Calculations on ISSm in R-3m, #166 with vdW-DF-cx yield a mean atomic volume of 32.2 Å3/atom. Experimentally, it has a volume of 32.46 Å³/atom (diffraction).
Calculations on CdPtO3 in Cmcm (temperature: 300) with Boltzmann equation in PET-MAD, on a structure that the potential relaxed and DFT didn't yield a MLIP-BTE ⟨κ_lat⟩ at 300 K of 14.47 W/m·K, a lattice thermal conductivity along the most conductive direction at 300 K from the Boltzmann transport equation with a machine-learned potential of 25.55 W/m·K, a Boltzmann-transport lattice thermal conductivity κl along the poorest-conducting direction at 300 K from a machine-learned force field of 4.80 W/m·K, a ratio of maximum to minimum directional lattice thermal conductivity at 300 K from the Boltzmann transport equation with a machine learning interatomic potential of 5.33, an average isotopically pure lattice thermal conductivity at 300 K (BTE, machine-learning potential) of 14.75 W/m·K and an avg. phonon linewidth/frequency (300 K, BTE, ML potential) of 1.0 %.
Calculations on AuCuH2S2 in P2/c, #13 with r²SCAN+D4 yield a D_calc of 5.48 g cm⁻³ and a decomposition energy (negative if stable) of 59 meV atom⁻¹.
With DFT-HSE06, we obtain for Se5Te in C2, #5 a calculated band gap of 1.01 eV.
Calculations on AsOsSb in Pmn2_1, #31 with DFT-r2SCAN yield a D_calc of 11.09 g cm⁻³, a decomposition energy (negative if stable) of 22 meV atom⁻¹ and an E_coh of 4.66 eV/atom.
Calculations on SrLaON in I41md with at 0 K, r²SCAN+rVV10 yield a largest component of the clamped Pockels tensor of 25.85 pm/V, a maximum clamped electro-optic figure of merit n³r of 355.1 pm/V and a largest clamped electro-optic figure of merit n³r/ε with ε along the field of 6.72 pm/V.
Calculations on BaH3NaPd in P6_3/mmc, #194 with DFT-r2SCAN yield a frequency of the highest optical mode at q = 0 neglecting LO–TO splitting of 1564 cm⁻¹, a ratio of strongest-line to total infrared intensity (I_max/I_tot) of 42 %, an integrated intensity of the strongest infrared band of 1662 km/mol per formula unit and a volume-normalized sum of all IR mode intensities of 41.16 km/mol per Å³.
Calculations on ordered AgCd0.5Zn0.5 in P4/mmm, #123 with isotropic Eliashberg theory in PBEsol yield a superconducting Tc within the isotropic approximation to Eliashberg theory of 0.0 K.
Calculations on Y3GePo2 in P-3m1 with phonons alone in r²SCAN, at 300 K yield an electron MFP at 300 K from r²SCAN of 6.8 nm.
With DFT-r2SCAN, we obtain for InNaS2 in R-3m, #166 an εs of 13.7.
Calculations on LiSbSn in F-43m, #216 with DFT-r2SCAN yield a minimum plasma energy over polarizations of 2.21 eV, a solar-weighted absorptance of a planar surface of 12 %, a quasi-static Q_LSPR (−ε1/ε2) at 300 nm of 3.36, a reflectivity R(λ = 300 nm) of 79 % and a visible light transmittance of a film 10 nm thick of 22 %.
Calculations on PtBi2 in Fm-3m with r²SCAN+rVV10, for the best-conducting or the mean polarisation yield an energy ħω_pl of the lowest plasma resonance (highest-conductivity or mean polarisation) of 14.53 eV.
Calculations on Ac2CeF2O4 in P-3m1, #164 with the Bethe-Salpeter equation (on r²SCAN's bands) yield a BSE binding energy of the lowest singlet exciton of 0.991 eV, an energy offset ΔE of the lowest optically bright exciton from the lowest singlet state of 13 meV, a total oscillator strength of the first bright excitonic transition of 0.44 per nm³, a lowest bright exciton oscillator strength for optimally polarised light of 0.7 per nm³ and a singlet–triplet exchange splitting of the lowest exciton of 175.3 meV.
With r²SCAN+rVV10, we obtain for Be3Li2Te4 in P-4m2, #115 a D_calc of 4.60 g cm⁻³, a decomposition energy (negative if stable) of 100 meV atom⁻¹ and an E_coh of 3.37 eV/atom.
Calculations on CaO6SrTi2 in Pbcm, #57 with DFT-HSE06 yield a calculated lowest direct bandgap of 3.92 eV.
Calculations on K4P2S6 in C2/m (temperature: 300) with Boltzmann equation in PBEsol yield an average lattice thermal conductivity at 300 K (PBEsol) of 0.79 W/m·K.